Simulation summary

copper diphosphide (P2_1/c), neutral V_Cu, 24-atom cell, P-rich | PET-OMat-S (machine-learned potential) | formation enthalpy 0.1 eV
nickel(II) oxide (R-3m) | PW91 | largest atomic spin magnetic moment 1.327 μ_B [measured: ordered moment 2 μB (rhombohedral, for Ni, neutron diffraction)]
SrPb2F6 (P-3m1) | SevenNet-0 (machine-learned potential) | bulk modulus 61 GPa
C49 titanium disilicide (Cmcm) | DFT (LDA) | density of states N(E) averaged over approximately E_F ± 0.2 eV 0.267 states/eV per atom
ordered Hf0.75Zr0.25 (Imm2) | PET-OMAD-S (machine-learned potential) | E_f 0.0 eV/atom
RuCu2 (I4/mmm) | DFT-PBE | density of states N(E) averaged over approximately E_F ± 0.2 eV 0.847 states/eV per atom
lanthanum aluminum germanide (I4_1md), (110) facet, 6.2 Å film | DFT (LDA) | work function φ 3.6 eV
Zn3In2S6 (P3m1), Cu_Zn (site 3 of 3), 1 in 9 | r2SCAN+D3(BJ) | a-axis length 3.826 Å | lattice constant c 18.36 Å | average of the 4 shortest interatomic distances from the doping site 2.295 Å | volume change per atom -0.373 %
MgMnGe (P4/nmm), neutral V_Mg, 24-atom cell | DFT-PBE | density of states N(E) averaged over approximately E_F ± 0.4 eV 0.591 states/eV per atom | degree of spin polarisation around E_F -22.34 % | net spin magnetization integrated over the cell 16.69 μ_B | largest atomic spin magnetic moment 2.246 μ_B
corundum-type Ti2O3 (R-3c) | DFT (LDA) | density of states N(E) averaged over approximately E_F ± 0.4 eV 0.501 states/eV per atom
LaCoSi (P4/nmm), (100) surface, 4.1 Å film | vdW-DF-C09 (remark: doubtful: it includes the strain energy of another functional's geometry) | γ_surf 1.6 J m⁻²
beta-tungsten disilicide | DFT-r2SCAN | a-axis length 4.581 Å | lattice constant c 6.613 Å | ρ 9.948 g/cm3 | ⟨d_NN⟩ 2.564 Å | separation of the closest pair of atoms 2.558 Å [measured: a = 4.61, c = 6.415 Å (hexagonal C40), density 10.12 g/cm³ (CrSi2 type (C40), X-ray density)]
MnFePtNi9 (Amm2) | SCAN | magnetic moment per atom 1.1 Bohr magnetons per atom
TeS3 (Im-3m), (111) facet, 4.8 Å film | DFT-PBEsol | ionization potential (IP) 5.9 eV
LaSbTe (P4/nmm) | DFT (LDA) (remark: doubtful) | density of states N(E) averaged over approximately E_F ± 0.4 eV 0.219 states/eV per atom
ordered Mg0.5Hg0.5S (R3m) | HSEsol | calculated largest energy gap near the Fermi level 1.648 eV | calculated gap between the highest occupied and lowest unoccupied levels 1.648 eV
GaSb (I-4m2), (100) surface, 8.2 Å film | PET-OMat-S (machine-learned potential) | γ_surf 0.3 J m⁻²
BiSbS3 (C2/m) | DFT (LDA) (remark: doubtful: it relaxed to a cell whose proportions differ from the given one's by over 8%) | E_f -0.3 eV/atom
corundum-type indium(III) oxide (R-3c), (0001) facet, 14.5 Å film | DFT-PBEsol | electron affinity χ 5.1 eV [measured: In2O3 (Ia-3): electron affinity 4.5 eV]
diamond cubic Si (Fd-3m), neutral Si vacancy, 32-atom cell | PW91 (remark: doubtful: the moment doesn't fit the electron count, so bands are partly filled on this k-mesh) | net spin magnetization integrated over the cell 0.667 μ_B | largest atomic spin magnetic moment 0.039 μ_B
ε-indium monoselenide (P-6m2) | PBE+D3(BJ) | E_f -0.5 eV/atom [measured: InSe (R3m): formation enthalpy -118 kJ/mol (at 298 K)]
CoNi2Cu (Pmm2), (110) surface, 4.0 Å film | EAM (force field) | γ_surf 1.7 J m⁻²
Ta3CN2 (P-6m2), neutral V_C, 24-atom cell, from the pure elements | PET-MAD-S 1.6 (machine-learned potential) | formation enthalpy 2.1 eV
CdZnSnGeO6 (R3) | PBE0@PBE | calculated bandgap energy 3.6 eV
ZrTiN2Cl2 (Pmm2), sheet, 2 layers | PBE+D3(BJ) | ⟨d_NN⟩ 2.211 Å | distance between the outermost atomic planes 13.43 Å | average spacing between neighboring layers 7.970 Å
LGSe (R3m), (11-20) facet, 4.1 Å film | optB88-vdW | ionization potential (IP) 6.3 eV
AlBNAs (Cm) | DFT (LDA) | calculated bandgap energy 0.0 eV
TaMoSe4 (Cm), two-dimensional (2D) nanosheet, 1 layer | PBE+D3(BJ) | cleavage energy 0.6 J m⁻²
CdNiSe2 (R3m), (11-20) facet, 8.2 Å film | PET-OMat-S (machine-learned potential) | γ_surf 0.3 J m⁻²
alpha-quartz SiO2 (P3121), (0001) surface, 9.1 Å film | revTPSS (remark: doubtful: it includes the strain energy of another functional's geometry) | γ_surf 2.3 J m⁻² [measured: SiO2 (quartz, P3121): mean surface energy 0.78 J/m² (powder)]
AlBN2 (P-4m2) | HSE06@PBE | calculated largest energy gap near the Fermi level 4.438 eV | calculated gap between the highest occupied and lowest unoccupied levels 4.438 eV
ordered W0.25Mo0.75Te2 (P-6m2), neutral V_Te (site 4 of 4), 36-atom cell, from the pure elements | DFT-PBE (remark: doubtful: it includes the strain energy of another functional's geometry) | formation enthalpy 2.0 eV